DFT results

formula; symmetry; case; method; remark; theoretical smallest direct gap [eV]; measured
BaV2F12; P1; -; HSE06+D3(BJ); -; 4.981; -
CdAt2; R-3m; ultrathin sheet, 2 monolayers; MGGAC; -; 2.927; -
Ga3Al2NP4; Cm; (010) surface, 7.5 Å thick film; rMS-RPBEl; -; 1.812; -
Pb3CdSSe3; Cm; (010) surface, 8.4 Å thick film; HSE06; -; 2.238; -
Lu2TlF7; Cmmm; (100) surface, 6.9 Å film; HSE06; -; 6.901; -
CdSe; P42/mnm; (001) surface, 10.8 Å thick film; HSE06; -; 2.086; bulk CdSe (P63mc): band gap 1.8 eV (295 K)
B5N4P; I-4; -; HSEsol; -; 4.768; -
Hg5SeTe4; Cm; (010) surface, 4.6 Å thick film; HSE06; -; 1.907; -
NaTl2AlF6; Fm-3m; (110) surface, 8.8 Å film; HSEsol+SOC; -; 5.039; -
NbSe2Cl2; P-1; -; LDA; -; 1.023; -
Cd2Zn3STe4; R3m; (11-20) surface, 6.5 Å thick film; LDA; -; 1.645; -
InTe; R-3m; sheet, 2 layers; r2SCAN+D4+SOC; -; 1.242; InTe (P63/mmc): band gap 2.1 eV (film, 1 layer, scanning tunnelling spectroscopy)
K2HOBr; P21/m; (010) surface, 8.4 Å film; TASK; doubtful: the result may have an error that comes from the set-up or the analysis; 5.063; -
AgCl; -; (001) film, about 8 Å thick, with Na for the outermost Ag; LDA; -; 3.384; -
SrCuSF; P4/nmm; (100) surface, 9.7 Å thick film; HISS; -; 3.059; bulk SrCuSF (P4/nmm): band gap 3.1 eV
MgCdSSe; Pmn21; (100) surface, 10.4 Å thick film; sX-LDA; -; 2.791; -